Relaxed structures from a DFT study of interstitial Cr in AlF3 (R-3c)

They can include metastable forms and reference structures, such as a clean host or a free molecule. Learned potentials proposed many of the starting structures, and made any amorphous part.

A periodic cell (Al16CrF48, charge -1, atomic moments summing to 4 μB), relaxed in r2SCAN with forces of up to 0.25 eV/Å left:
65
Lattice="-4.884 -8.4593 0 -9.768 0 0 -4.884 -2.8198 -8.323" pbc="T T T"
Al -14.616 -11.205 -8.305
Al -12.18 -7.027 -8.293
Al -4.917 -2.806 -8.21
F -14.208 -9.789 -7.259
F -16.004 -8.135 -7.275
F -11.14 -8.094 -7.28
F -13.617 -7.394 -7.282
F -9.721 -5.651 -7.304
F -6.999 -5.72 -7.282
F -11.992 -5.61 -7.274
F -8.613 -3.595 -7.3
F -11.152 -3.151 -7.259
F -6.278 -3.001 -7.257
F -9.257 -9.875 -7.207
F -8.583 -7.623 -7.232
F -13.62 -3.857 -7.21
Al -8.421 -5.075 -6.426
Al -9.753 -8.502 -6.195
Al -14.601 -8.419 -6.196
Al -12.197 -4.201 -6.216
F -15.622 -9.484 -5.153
F -10.776 -9.53 -5.159
F -15.032 -6.992 -5.183
F -12.597 -2.786 -5.165
F -8.335 -8.79 -5.096
F -13.178 -8.619 -5.113
F -10.225 -7.119 -5.141
F -13.017 -5.367 -5.098
F -10.804 -4.504 -5.135
F -5.484 -4.447 -5.078
F -7.959 -2.581 -5.052
Cr -7.411 -4.518 -4.358
Al -9.746 -5.653 -4.156
Al -17.058 -9.848 -4.12
Al -12.213 -9.78 -4.111
Al -14.459 -5.634 -4.122
F -6.844 -8.436 -3.087
F -13.588 -6.791 -3.085
F -11.174 -6.012 -3.093
F -6.198 -5.958 -3.064
F -6.279 -2.493 -3.103
F -11.176 -2.436 -3.067
F -3.829 -1.749 -3.074
F -11.686 -8.472 -3.028
F -8.718 -6.714 -3.043
F -4.323 -4.27 -2.971
F -9.422 -4.193 -3.004
F -8.739 -1.619 -2.973
Al -12.177 -7.082 -2.028
Al -7.26 -7.044 -2.031
Al -9.757 -2.75 -2.007
Al -4.829 -2.805 -2.023
F -12.602 -5.646 -1.069
F -5.899 -3.867 -1.054
F -5.253 -1.339 -1.062
F -13.189 -8.122 -0.967
F -8.31 -8.066 -1.045
F -10.75 -7.328 -0.983
F -5.81 -7.337 -1.046
F -7.692 -5.611 -1.031
F -10.728 -3.874 -0.978
F -8.304 -3.155 -1.044
F -3.383 -3.182 -1.028
F -10.193 -1.394 -0.96
Al -12.15 -4.302 -0.012

A periodic cell (Al16CrF48, charge +2, atomic moments summing to 3.6 μB), relaxed in r2SCAN:
65
Lattice="-4.884 -8.4593 0 -9.768 0 0 -4.884 -2.8198 -8.323" pbc="T T T"
Al -19.507 -11.262 -8.311
Al -17.09 -7.071 -8.317
Al -12.208 -7.046 -8.306
F -14.206 -9.887 -7.269
F -9.304 -9.868 -7.29
F -16.092 -8.145 -7.302
F -11.182 -8.134 -7.335
F -13.648 -7.396 -7.318
F -8.756 -7.359 -7.271
F -11.775 -5.63 -7.303
F -6.86 -5.648 -7.263
F -13.666 -3.914 -7.274
F -8.807 -3.918 -7.31
F -11.224 -3.132 -7.295
F -6.311 -3.134 -7.261
Al -7.365 -4.218 -6.383
Al -14.669 -8.461 -6.276
Al -9.755 -8.473 -6.274
Al -12.205 -4.211 -6.27
F -15.654 -9.512 -5.204
F -10.797 -9.537 -5.236
F -8.352 -8.791 -5.192
F -13.233 -8.739 -5.214
F -10.246 -7.083 -5.225
F -15.074 -7.011 -5.246
F -13.19 -5.305 -5.216
F -8.35 -5.271 -5.192
F -10.77 -4.564 -5.206
F -12.637 -2.826 -5.211
F -7.753 -2.845 -5.169
F -5.987 -4.542 -5.039
Al -17.09 -9.876 -4.192
Al -12.218 -9.731 -4.191
Al -14.522 -5.718 -4.168
Al -9.877 -5.721 -4.199
Cr -7.311 -4.27 -3.486
F -8.73 -6.676 -3.156
F -6.902 -8.492 -3.108
F -11.741 -8.425 -3.11
F -13.623 -6.773 -3.109
F -6.281 -6.054 -3.12
F -11.234 -5.952 -3.108
F -9.297 -4.252 -3.095
F -4.507 -4.256 -3.111
F -11.182 -2.501 -3.148
F -6.317 -2.444 -3.145
F -8.73 -1.773 -3.134
F -3.859 -1.764 -3.124
Al -7.337 -7.148 -2.037
Al -12.203 -7.047 -2.031
Al -9.826 -2.754 -2.035
Al -4.811 -2.783 -2.04
F -7.725 -5.612 -1.133
F -5.93 -3.867 -1.118
F -8.329 -3.166 -1.094
F -5.333 -1.39 -1.059
F -13.195 -8.152 -1.034
F -8.358 -8.153 -1.03
F -5.893 -7.386 -1.019
F -10.76 -7.338 -1.032
F -12.671 -5.632 -1.042
F -10.778 -3.891 -1.045
F -3.428 -3.138 -1.008
F -10.223 -1.377 -1.023
Al -9.808 -8.441 -0.001

A periodic cell (Al16CrF48, atomic moments summing to 3.6 μB), relaxed in r2SCAN:
65
Lattice="-4.884 -8.4593 0 -9.768 0 0 -4.884 -2.8198 -8.323" pbc="T T T"
Al -12.2 -7.07 -8.296
Al -9.781 -2.818 -8.292
Al -7.334 -7.016 -8.246
F -6.249 -3.357 -7.456
F -14.39 -9.764 -7.39
F -8.822 -7.456 -7.342
F -13.677 -7.357 -7.32
F -11.753 -5.656 -7.293
F -13.609 -3.952 -7.296
F -11.24 -3.143 -7.289
F -9.381 -9.944 -7.228
F -11.235 -8.169 -7.249
F -16.151 -8.079 -7.198
F -8.854 -3.883 -7.182
F -7.086 -5.622 -7.146
Al -9.763 -8.502 -6.241
Al -14.684 -8.427 -6.242
Al -12.189 -4.249 -6.244
Al -7.336 -3.958 -6.181
F -7.654 -2.099 -6.116
F -10.173 -7.057 -5.255
F -5.719 -4.614 -5.297
F -15.638 -9.556 -5.179
F -8.29 -8.796 -5.225
F -13.284 -8.601 -5.156
F -15.119 -7.041 -5.192
F -13.113 -5.371 -5.17
F -10.748 -4.579 -5.204
F -12.641 -2.849 -5.196
F -10.674 -9.481 -5.071
F -8.318 -5.306 -4.995
Al -12.297 -9.93 -4.401
Al -14.573 -5.677 -4.188
Al -9.84 -5.731 -4.154
Al -12.207 -1.428 -4.173
Cr -7.327 -4.032 -3.527
F -11.269 -6.074 -3.188
F -8.851 -1.826 -3.239
F -11.914 -8.551 -3.14
F -6.898 -8.492 -3.103
F -8.787 -6.765 -3.064
F -13.685 -6.726 -3.06
F -6.321 -6.024 -3.143
F -4.467 -4.244 -3.109
F -11.26 -2.529 -3.1
F -3.862 -1.746 -3.112
F -9.513 -4.343 -3.008
F -6.267 -2.428 -2.953
Al -12.213 -7.117 -2.092
Al -9.819 -2.812 -2.072
Al -7.321 -7.119 -2.041
Al -4.804 -2.815 -2.018
F -10.742 -7.478 -1.138
F -7.72 -5.648 -1.06
F -8.302 -3.192 -1.108
F -10.109 -1.358 -1.145
F -13.174 -8.113 -0.982
F -8.291 -8.15 -0.955
F -5.854 -7.381 -1.042
F -12.522 -5.639 -1.042
F -5.852 -3.933 -1.008
F -3.393 -3.163 -1.035
F -5.244 -1.45 -0.958
F -10.758 -3.793 -0.907
Al -9.721 -0.029 -0.012

A periodic cell (Al38CrF114, charge -1, atomic moments summing to 3.9 μB), relaxed in r2SCAN with forces of up to 0.10 eV/Å left:
153
Lattice="0 0 -12.4844 7.326 9.8692 4.1615 12.21 -1.4099 -4.1615" pbc="T T T"
F 12.623 0.042 -15.643
Al 12.228 1.433 -14.575
F 6.312 0.371 -13.551
F 11.243 0.338 -13.545
F 8.783 1.093 -13.547
F 13.649 1.093 -13.525
F 11.787 2.823 -13.525
F 16.116 5.306 -13.513
Al 4.871 0.034 -12.509
Al 9.825 0.033 -12.518
Al 12.207 4.229 -12.468
F 10.804 -1.062 -11.464
F 3.381 -0.329 -11.548
F 10.235 1.438 -11.469
F 5.237 1.483 -11.49
F 18.072 8.175 -11.457
F 8.442 -0.252 -11.447
F 8.294 3.122 -11.426
F 13.185 3.135 -11.411
F 3.416 3.15 -11.406
F 5.849 3.918 -11.422
F 10.757 3.882 -11.441
F 15.662 3.885 -11.45
F 12.59 5.64 -11.443
F 15.67 7.407 -11.429
Al 4.86 2.825 -10.381
Al 9.754 2.813 -10.404
Al 14.647 2.807 -10.411
Al 12.204 7.061 -10.398
Al 17.107 7.072 -10.416
F 11.766 -0.005 -9.367
F 1.961 0.06 -9.398
F 3.869 1.742 -9.352
F 13.631 1.742 -9.356
F 6.315 2.482 -9.381
F 11.187 2.476 -9.366
F 9.3 4.233 -9.408
F 14.285 4.223 -9.413
F 6.308 5.972 -9.36
F 11.123 6.007 -9.419
F 16.128 5.975 -9.395
F 8.71 6.701 -9.381
F 13.678 6.66 -9.45
F 11.821 8.533 -9.443
F 16.694 8.482 -9.363
F 6.984 0.024 -9.348
F 8.766 1.757 -9.343
F 4.455 4.225 -9.336
Al 14.697 5.644 -8.372
Al 2.438 1.41 -8.31
Al 7.306 1.415 -8.3
Al 12.186 1.397 -8.325
Al 4.886 5.644 -8.309
Al 9.729 5.625 -8.35
F 12.226 7.136 -7.47
F 10.775 4.526 -7.394
F 15.101 7.122 -7.393
F 8.312 0.334 -7.268
F 13.196 0.326 -7.28
F 3.421 0.351 -7.281
F 0.998 1.078 -7.276
F 5.877 1.148 -7.268
F 10.738 1.052 -7.299
F 2.854 2.827 -7.292
F 7.753 2.816 -7.272
F 12.59 2.76 -7.265
F 5.874 4.565 -7.266
F 15.735 4.588 -7.327
F 13.382 5.08 -7.337
F 8.299 5.231 -7.318
F 9.891 7.047 -7.266
F 5.331 7.067 -7.289
F 8.23 8.855 -7.27
F 13.376 9.107 -7.275
Al 4.899 -0.073 -6.286
Al 9.733 -0.015 -6.255
Al 9.661 8.529 -6.279
Al 14.769 8.556 -6.296
Al 7.31 4.217 -6.237
Al 12.197 4.205 -6.249
Al 12.197 6.867 -5.827
F 11.164 8.246 -5.371
F 13.776 7.453 -5.349
F 11.183 -0.306 -5.226
F 4.454 1.379 -5.208
F 9.282 1.369 -5.184
F 14.237 1.38 -5.169
F 11.149 3.034 -5.222
F 6.311 3.153 -5.198
F 13.694 3.788 -5.239
F 3.874 3.863 -5.221
F 8.74 3.873 -5.188
F 16.674 5.625 -5.209
F 6.919 5.651 -5.212
F 18.534 7.377 -5.192
F 6.322 8.139 -5.203
F 16.162 8.135 -5.249
F 6.319 -0.299 -5.143
F 8.736 7.452 -5.147
Al 12.169 -1.372 -4.192
Al 4.869 2.784 -4.181
Al 9.723 2.771 -4.166
Al 14.679 2.815 -4.15
Al 17.084 7.036 -4.166
Cr 11.578 5.456 -4.052
Al 7.316 7.05 -4.142
F 2.854 0.021 -3.113
F 7.765 -0.001 -3.107
F 5.883 1.744 -3.124
F 10.754 1.75 -3.099
F 3.426 2.492 -3.137
F 8.3 2.486 -3.122
F 13.211 2.514 -3.121
F 5.309 4.209 -3.134
F 10.116 4.196 -3.05
F 15.145 4.189 -3.089
F 5.881 6.724 -3.123
F 15.673 6.691 -3.129
F 7.742 8.45 -3.091
F 17.507 8.447 -3.122
F 12.725 8.525 -3.107
F 13.25 5.818 -2.962
F 8.214 5.921 -3.05
F 10.522 6.779 -2.902
Al 2.428 1.42 -2.084
Al 7.317 1.41 -2.085
Al 4.894 5.622 -2.092
Al 7.325 9.865 -2.072
Al 14.668 5.621 -2.047
Al 9.624 5.685 -1.933
F 3.878 1.102 -1.076
F 1.41 0.337 -1.048
F 6.877 2.812 -1.027
F 3.906 4.539 -1.043
F 8.718 4.51 -0.975
F 6.316 5.289 -1.039
F 11.137 5.266 -1.003
F 14.274 7.033 -0.998
F 11.15 8.793 -1.027
F 16.092 8.779 -1.035
F 8.739 9.546 -1.019
F 13.697 4.521 -0.935
F 9.167 7.024 -0.859
Al 7.277 4.207 0.039
Al 9.749 8.479 0.028
Al 14.642 8.464 -0.004
F 5.887 7.378 1.032
F 10.766 7.412 1.047
F 13.221 8.109 1.031
F 7.716 5.634 1.051
F 8.312 8.182 1.107
Al 7.3 7.062 2.082
F 6.852 8.472 3.128

A periodic cell (Al16CrF48, atomic moments summing to 3.6 μB), relaxed in r2SCAN:
65
Lattice="-4.884 -8.4593 0 -9.768 0 0 -4.884 -2.8198 -8.323" pbc="T T T"
Al -12.201 -7.07 -8.295
Al -9.782 -2.816 -8.291
Al -7.337 -7.015 -8.246
F -6.253 -3.399 -7.492
F -14.388 -9.767 -7.384
F -8.824 -7.478 -7.356
F -13.676 -7.355 -7.314
F -11.75 -5.656 -7.291
F -13.607 -3.954 -7.299
F -11.24 -3.138 -7.285
F -9.404 -9.96 -7.207
F -11.238 -8.166 -7.244
F -16.15 -8.078 -7.2
F -8.856 -3.87 -7.168
F -7.113 -5.631 -7.13
F -12.48 -10.54 -6.152
Al -9.764 -8.502 -6.238
Al -14.688 -8.428 -6.242
Al -12.187 -4.248 -6.243
Al -7.328 -3.949 -6.19
F -10.158 -7.043 -5.268
F -5.714 -4.619 -5.308
F -15.643 -9.557 -5.18
F -8.287 -8.794 -5.224
F -13.289 -8.613 -5.157
F -15.119 -7.044 -5.187
F -13.111 -5.373 -5.169
F -10.747 -4.573 -5.199
F -12.645 -2.85 -5.194
F -10.664 -9.456 -5.042
F -8.313 -5.298 -4.976
Al -12.293 -9.936 -4.414
Al -14.572 -5.677 -4.188
Al -12.209 -1.429 -4.17
Al -9.839 -5.73 -4.15
Cr -7.326 -4.027 -3.552
F -8.854 -1.852 -3.267
F -11.274 -6.089 -3.202
F -11.937 -8.559 -3.132
F -6.896 -8.492 -3.1
F -8.789 -6.772 -3.063
F -13.69 -6.723 -3.054
F -6.325 -6.019 -3.141
F -4.473 -4.239 -3.114
F -11.263 -2.532 -3.097
F -3.865 -1.744 -3.107
F -9.525 -4.356 -2.989
F -6.275 -2.434 -2.949
Al -12.214 -7.118 -2.092
Al -9.816 -2.814 -2.075
Al -7.322 -7.119 -2.038
Al -4.808 -2.814 -2.016
F -10.082 -1.341 -1.175
F -10.738 -7.477 -1.141
F -12.506 -5.629 -1.052
F -7.723 -5.649 -1.057
F -8.299 -3.192 -1.109
F -8.292 -8.152 -0.953
F -13.168 -8.091 -0.961
F -5.855 -7.376 -1.038
F -5.854 -3.937 -1.01
F -3.397 -3.163 -1.034
F -5.244 -1.451 -0.952
F -10.758 -3.767 -0.889
Al -9.721 -0.031 -0.014

A periodic cell (Al16CrF48, charge -3, net moment 3 μB), relaxed in DD-RSH-CAM with forces of up to 0.14 eV/Å left:
65
Lattice="-4.884 -8.4593 0 -9.768 0 0 -4.884 -2.8198 -8.323" pbc="T T T"
Al -14.705 -11.274 -8.318
Al -7.409 -7.058 -8.302
Al -14.596 -2.807 -8.253
Al -12.238 -7.031 -8.246
F -8.701 -3.832 -7.459
F -13.698 -7.551 -7.375
F -11.193 -3.33 -7.352
F -9.52 -9.793 -7.315
F -8.766 -7.457 -7.275
F -7.063 -5.662 -7.272
F -6.119 -3.422 -7.254
F -12.227 -9.844 -7.183
F -16.139 -8.028 -7.223
F -12.067 -5.638 -7.207
F -14.608 -9.916 -7.12
F -11.119 -7.803 -7.128
F -13.534 -3.685 -7.131
Al -14.768 -8.401 -6.213
Al -9.748 -8.435 -6.205
Al -7.321 -4.251 -6.226
Al -12.131 -4.244 -6.14
Al -12.332 -10.115 -5.532
F -13.324 -8.701 -5.283
F -10.723 -4.651 -5.344
F -10.789 -9.393 -5.207
F -8.438 -9.116 -5.232
F -14.864 -6.962 -5.238
F -5.788 -4.68 -5.155
F -9.937 -7.074 -5.133
F -7.516 -6.957 -5.083
F -13.188 -5.172 -5.061
F -12.375 -2.833 -5.102
F -15.745 -9.318 -5.024
Al -8.73 -5.925 -4.58
Cr -8.38 -3.475 -4.21
Al -14.593 -5.649 -4.085
Al -2.476 -1.425 -4.061
F -13.671 -6.716 -3.058
F -3.907 -1.9 -3.137
F -7.124 -8.501 -2.99
F -11.818 -8.443 -2.957
F -6.226 -6.114 -3.041
F -11.315 -5.947 -2.986
F -4.499 -4.326 -2.961
F -6.333 -2.734 -3.009
F -8.914 -1.906 -3.001
F -8.689 -6.613 -2.946
F -11.289 -2.362 -2.913
F -9.54 -4.198 -2.784
Al -12.169 -7.063 -2.109
Al -4.971 -2.843 -2.058
Al -7.308 -7.047 -1.981
Al -9.849 -2.795 -1.904
F -5.226 -1.358 -1.111
F -8.442 -7.935 -0.973
F -5.935 -7.557 -1.019
F -7.519 -5.586 -1.005
F -3.545 -3.213 -1.008
F -13.264 -8.009 -0.946
F -10.847 -7.392 -0.916
F -12.632 -5.644 -0.943
F -10.882 -3.768 -0.867
F -8.4 -3.21 -0.907
F -10.066 -1.41 -0.89
F -5.914 -3.753 -0.843

A periodic cell (Al16CrF48, charge -1, net moment 5 μB), relaxed in HSE06 with forces of up to 0.20 eV/Å left:
65
Lattice="-4.884 -8.4593 0 -9.768 0 0 -4.884 -2.8198 -8.323" pbc="T T T"
Al -17.108 -7.106 -8.291
Al -12.209 -7.061 -8.272
Al -9.786 -2.874 -8.289
Al -14.606 -2.838 -8.281
F -12.197 -9.824 -7.423
F -9.319 -9.809 -7.333
F -13.704 -7.459 -7.323
F -8.712 -3.965 -7.337
F -14.488 -9.947 -7.158
F -16.162 -8.151 -7.185
F -8.73 -7.339 -7.223
F -6.902 -5.705 -7.229
F -11.88 -5.638 -7.245
F -13.578 -3.851 -7.208
F -11.177 -3.272 -7.225
F -6.117 -3.344 -7.161
F -11.086 -7.867 -7.146
Al -14.725 -8.463 -6.195
Al -9.674 -8.423 -6.212
Al -12.2 -4.265 -6.169
Al -7.329 -4.301 -6.177
Al -12.227 -10.144 -5.795
F -10.648 -9.563 -5.295
F -13.222 -8.759 -5.301
F -8.267 -8.831 -5.186
F -15.656 -9.529 -5.055
F -15.061 -7.083 -5.147
F -10.154 -7.134 -5.063
F -8.371 -5.446 -5.147
F -13.191 -5.335 -5.127
F -5.845 -4.716 -5.142
F -10.769 -4.648 -5.146
F -12.586 -2.848 -5.138
Al -14.61 -5.7 -4.072
Al -9.809 -5.726 -4.074
Al -2.446 -1.45 -4.071
Cr -7.922 -3.074 -3.992
F -11.659 -8.416 -3.062
F -13.643 -6.769 -3.056
F -6.301 -6.042 -3.07
F -3.896 -1.785 -3.099
F -6.952 -8.498 -3.044
F -8.754 -6.707 -3.023
F -11.218 -5.936 -3.026
F -9.414 -4.281 -3.003
F -4.404 -4.308 -3.031
F -11.324 -2.573 -2.977
F -6.256 -2.633 -2.939
F -9.012 -1.712 -2.905
Al -12.177 -7.17 -2.073
Al -7.315 -7.082 -2.002
Al -4.863 -2.863 -2.014
Al -9.879 -2.8 -1.918
F -5.854 -7.484 -1.055
F -7.674 -5.596 -1.067
F -13.207 -8.199 -0.994
F -8.392 -8.116 -1.027
F -12.638 -5.705 -0.98
F -8.364 -3.2 -0.99
F -3.406 -3.19 -1.008
F -5.279 -1.45 -0.983
F -10.795 -7.396 -0.925
F -10.768 -3.984 -0.941
F -5.836 -3.921 -0.911
F -10.292 -1.487 -0.835

A periodic cell (Al16CrF48, charge -1, net moment 5 μB), relaxed in DD-RSH-CAM with forces of up to 0.25 eV/Å left:
65
Lattice="-4.884 -8.4593 0 -9.768 0 0 -4.884 -2.8198 -8.323" pbc="T T T"
Al -17.104 -7.108 -8.291
Al -12.206 -7.072 -8.27
Al -9.775 -2.862 -8.286
Al -14.624 -2.837 -8.279
F -12.177 -9.834 -7.368
F -8.648 -3.877 -7.362
F -9.451 -9.81 -7.341
F -13.647 -7.558 -7.328
F -14.537 -9.949 -7.157
F -16.096 -8.063 -7.198
F -8.683 -7.452 -7.227
F -7.007 -5.705 -7.239
F -12.029 -5.648 -7.238
F -13.514 -3.716 -7.206
F -11.091 -3.388 -7.216
F -6.091 -3.42 -7.179
F -11.064 -7.811 -7.144
Al -14.72 -8.465 -6.207
Al -9.696 -8.438 -6.219
Al -12.203 -4.261 -6.178
Al -7.327 -4.291 -6.207
Al -12.229 -10.171 -5.761
F -10.722 -9.476 -5.291
F -13.279 -8.864 -5.31
F -8.334 -8.948 -5.208
F -14.93 -7.077 -5.163
F -8.436 -5.323 -5.169
F -10.845 -4.772 -5.155
F -15.704 -9.426 -5.063
F -10.029 -7.139 -5.064
F -13.277 -5.202 -5.133
F -5.943 -4.813 -5.138
F -12.44 -2.852 -5.137
Al -14.619 -5.694 -4.082
Al -9.807 -5.716 -4.08
Al -2.447 -1.447 -4.084
Cr -7.807 -3.153 -3.912
F -7.083 -8.489 -3.066
F -13.575 -6.654 -3.068
F -6.243 -6.154 -3.079
F -9.511 -4.247 -3.058
F -3.831 -1.895 -3.104
F -11.764 -8.397 -3.042
F -8.685 -6.582 -3.035
F -11.143 -6.025 -3.008
F -4.541 -4.312 -3.022
F -11.266 -2.451 -2.969
F -6.201 -2.511 -2.901
F -8.957 -1.778 -2.877
Al -12.185 -7.151 -2.055
Al -7.318 -7.081 -2.011
Al -4.856 -2.858 -2.001
Al -9.867 -2.811 -1.929
F -5.933 -7.604 -1.06
F -7.538 -5.613 -1.056
F -13.288 -8.088 -1.003
F -8.451 -7.994 -1.029
F -12.544 -5.7 -0.974
F -10.824 -3.902 -0.953
F -8.408 -3.325 -1.01
F -3.457 -3.284 -1.007
F -5.138 -1.434 -0.987
F -10.863 -7.492 -0.899
F -5.885 -3.81 -0.882
F -10.155 -1.509 -0.818

A periodic cell (Al16CrF48, charge -1, atomic moments summing to 3.9 μB), relaxed in r2SCAN with forces of up to 0.36 eV/Å left:
65
Lattice="-4.884 -8.4593 0 -9.768 0 0 -4.884 -2.8198 -8.323" pbc="T T T"
Al -17.11 -7.103 -8.296
Al -12.209 -7.059 -8.272
Al -9.787 -2.875 -8.287
Al -14.605 -2.84 -8.278
F -12.199 -9.827 -7.423
F -9.312 -9.811 -7.327
F -13.708 -7.444 -7.317
F -8.719 -3.977 -7.333
F -14.478 -9.939 -7.168
F -16.171 -8.156 -7.188
F -8.74 -7.329 -7.232
F -6.896 -5.707 -7.232
F -11.859 -5.633 -7.248
F -13.588 -3.868 -7.202
F -11.184 -3.254 -7.218
F -6.13 -3.344 -7.168
F -11.091 -7.874 -7.145
Al -14.731 -8.462 -6.197
Al -9.671 -8.417 -6.211
Al -12.198 -4.266 -6.165
Al -7.327 -4.306 -6.172
Al -12.228 -10.137 -5.783
F -10.64 -9.568 -5.294
F -13.219 -8.744 -5.303
F -8.263 -8.816 -5.18
F -5.827 -4.711 -5.155
F -15.661 -9.542 -5.07
F -15.077 -7.087 -5.142
F -10.167 -7.13 -5.066
F -8.36 -5.467 -5.145
F -13.179 -5.353 -5.126
F -10.761 -4.634 -5.14
F -12.605 -2.85 -5.134
Al -14.608 -5.703 -4.072
Al -9.806 -5.726 -4.072
Al -2.447 -1.449 -4.07
Cr -7.939 -3.053 -4.007
F -11.642 -8.422 -3.066
F -13.649 -6.784 -3.051
F -6.303 -6.027 -3.064
F -3.902 -1.772 -3.092
F -6.934 -8.5 -3.041
F -8.758 -6.721 -3.021
F -11.225 -5.929 -3.027
F -9.392 -4.285 -2.994
F -4.396 -4.305 -3.034
F -11.323 -2.583 -2.982
F -6.275 -2.649 -2.944
F -9.009 -1.706 -2.917
Al -12.176 -7.172 -2.072
Al -7.314 -7.083 -1.999
Al -4.868 -2.861 -2.017
Al -9.877 -2.801 -1.92
F -5.845 -7.472 -1.05
F -7.692 -5.598 -1.063
F -13.192 -8.205 -0.981
F -8.384 -8.129 -1.023
F -12.647 -5.705 -0.985
F -8.36 -3.188 -0.988
F -3.405 -3.181 -1.012
F -5.298 -1.454 -0.98
F -10.788 -7.387 -0.929
F -10.763 -3.99 -0.943
F -5.835 -3.935 -0.919
F -10.296 -1.484 -0.841
